Crystal; Symmetry; Case; Theory; Remark; Result; observed
delafossite CuInO2; R-3m; -; B3LYP; -; mean atomic volume 14 A^3/atom; volume 13.60 Å³/atom (diffraction)
α-Pt2Si; -; -; HSE06 hybrid DFT; -; mean atomic volume 15 A^3/atom; volume 15.49 Å³/atom (diffraction)
orthorhombic CuGeO3; -; -; B3LYP; of the electrons alone, at long wavelengths; "n 1.78; birefringence Δn 0.269"; -
Ag2CrO4; Pnma; using the r²SCAN-relaxed structure; TASK; -; calculated Eg^dir 1.69 eV; -
scheelite-type PbWO4; -; -; r²SCAN0; -; calculated bandgap 5.5 eV; band gap 4.7 eV (thermoluminescence and photocurrent)
Ce3Al; P63/mmc; -; LAK; -; E_f -0.2 eV per atom; formation enthalpy -108 kJ/mol, or -0.2798 eV/atom (powder, 300 K, direct isoperibol calorimetry)
tetragonal U3Si; -; -; PET-OMat (a learned potential that was trained on PBE), at its own relaxed structure and not DFT's; -; mean atomic volume 19 A^3/atom; volume 19.77 Å³/atom (diffraction)
CrP4; C2/c; -; r²SCAN0; -; calculated Eg^dir 2.12 eV; -
CuCrO2; R-3m; -; BLYP; the highest polar mode's; zone-center TO phonon frequency 621 cm^-1; -
LuMnO3; P63cm; -; AM05; -; B0 168 GPa; -
xenotime-type ScPO4; -; -; revPBE+D3; the highest of several in any direction; LO phonon frequency at Γ 1171 cm^-1; -
HoRh; Pm-3m; -; DFT (PBE); -; E_f -0.9 eV per atom; formation enthalpy -174 kJ/mol (298 K, high temperature calorimetry)
Na2In2GeSe6; Cc; -; rVV10; -; mean atomic volume 29 A^3/atom; volume 28.33 Å³/atom (293 K, diffraction)
rock salt LiBr; -; -; RPBE; -; mean atomic volume 22 A^3/atom; volume 20.81 Å³/atom (diffraction)
Tb4GaSbS9; Aea2; -; r²SCAN+D3; -; mean atomic volume 22 A^3/atom; volume 21.94 Å³/atom (293 K, diffraction)
zinc blende InAs; F-43m; -; r²SCAN+rVV10; -; "elastic constant C33 84.5 GPa; elastic constant C44 38.5 GPa; elastic constant C66 38.5 GPa"; C44 39.59 GPa (zincblende, 298 K, n-type, ultrasound)
α-Zn3P2; -; using the r²SCAN-relaxed structure; mTASK; -; calculated bandgap 1.0 eV; band gap 1.5 eV (tetragonal, direct)
Cs2AgBiCl6 double perovskite; Fm-3m; -; r²SCANh; -; a-axis length 10.812 angstrom; a = 10.751 Å (single crystal, 293 K, single-crystal X-ray diffraction)
cubic BaTiO3; Pm-3m; -; DFT (PBE); -; calculated bandgap 1.8 eV; band gap 3.41 eV (thermal gap from high-temperature equilibrium conductivity (above 600 C), conductivity minimum vs PO2)
TiNiSb; F-43m; -; vdW-DF-cx; -; a-axis length 5.886 angstrom; a = 5.878 Å (diffraction)
NaCeP2Se6; P21/c; -; DFT (PBE); -; mean atomic volume 27 A^3/atom; volume 25.52 Å³/atom (293 K, diffraction)
K3Mo10O30; C2/m; -; B3LYP; -; "a-axis length 19.146 angstrom; unit-cell parameter b 7.546 angstrom; c lattice constant 10.347 angstrom; unit cell parameter beta 120.39 degrees"; -
Heusler Ni2NbAl; -; -; MACE-MPA-0 (a learned potential that was trained on PBE), at its own relaxed structure and not DFT's; -; mean atomic volume 13 A^3/atom; -
antifluorite Li2Te; -; -; HSE06+D3; -; a-axis length 6.287 angstrom; a = 6.517 Å (antifluorite)